monoclinic Pd1 Se3 Sn1 Te1 [P2_1], -2% strain applied along the [010] axis; r²SCAN; lattice constant a: 6.602 Å; lattice constant b: 6.033 Å; lattice constant c: 7.987 Å; density: 6.156 g/cm³; mean distance to the nearest neighbour: 2.541 Å; shortest distance from Pd to its first shell of neighbours: 2.435 Å
orthorhombic Co2 Fe2 Ni3 [Cmmm]; r²SCAN; lattice constant a: 3.786 Å; lattice constant b: 16.78 Å; lattice constant c: 2.433 Å; density: 8.717 g/cm³; mean distance to the nearest neighbour: 2.358 Å
hexagonal Mo1 Ni5 [P-62m]; GGA-PBEsol; lattice constant a: 4.350 Å; lattice constant c: 4.054 Å; density: 9.735 g/cm³; mean distance to the nearest neighbour: 2.483 Å
hexagonal F9 Fe1 Rb1 Zn3 [P-6c2]; PBE+U; lattice constant a: 7.372 Å; lattice constant c: 11.28 Å
tetragonal Al2 Lu1 Pt2 [P4/nmm], +2% strain applied along the [110] axis; r²SCAN; lattice constant a: 4.117 Å; lattice constant c: 10.55 Å; density: 11.50 g/cm³; mean distance to the nearest neighbour: 2.586 Å; shortest distance from Al to its first shell of neighbours: 2.414 Å; longest distance from Al to its first shell of neighbours: 2.528 Å
trigonal Co3 Mo4 Ni3 [P3m1]; r²SCAN; lattice constant a: 2.656 Å; lattice constant c: 21.23 Å; density: 9.430 g/cm³; mean distance to the nearest neighbour: 2.526 Å
monoclinic ordered Ta0.25Nb0.75CoP [Pm], 9 GPa; r²SCAN; lattice constant a: 6.032 Å; lattice constant b: 3.538 Å; lattice constant c: 6.832 Å; density: 9.331 g/cm³; mean distance to the nearest neighbour: 2.314 Å; shortest distance from Ta to its first shell of neighbours: 2.528 Å
β-WB [Cmcm], +1.6% strain applied along the [010] axis; r²SCAN; lattice constant a: 3.145 Å; lattice constant b: 8.585 Å; lattice constant c: 3.081 Å; density: 15.54 g/cm³; mean distance to the nearest neighbour: 2.088 Å; shortest distance from W to its first shell of neighbours: 2.316 Å; vs lab value: WB (Cmcm): a = 3.135, b = 8.454, c = 3.066 Å (on the paper's own axes); unstrained WB (orthorhombic high-temperature form, Cmcm): density = 15.73 g/cm³